DFT results

K2Sr3Si8 (P-43m) by HSE06 => calculated minimum direct energy gap 1.44 eV, calculated band gap in the presence of spin-orbit coupling 1.44 eV
Ca2Ag(PO4)2 (P-1) by HSE06 => calculated minimum direct energy gap 2.27 eV
Cu3FeIn2Te6 (P-4m2) by HSE06 => calculated minimum direct energy gap 1.07 eV
indium monosulfide (InS) (Pnnm) by HSE06 => calculated minimum direct energy gap 2.54 eV, calculated band gap in the presence of spin-orbit coupling 2.21 eV [lab value: smallest direct gap 2.58 eV (orthorhombic, single crystal, 10 K, optical absorption), band gap 1.9 eV (orthorhombic)]
VSbO4Se (P2) by r²SCAN+U+rVV10 => calculated minimum direct energy gap 1.13 eV
titanium nitride fluoride (TiNF) (P3m1) by HSE06 => calculated minimum direct energy gap 4.37 eV
B4C (Cc) by HSE06 => calculated minimum direct energy gap 3.95 eV [lab value: B4C (R-3m): band gap 2.09 eV (optical measurements)]
BaCrRuH6 (Cc) by HSE06 => calculated minimum direct energy gap 2.34 eV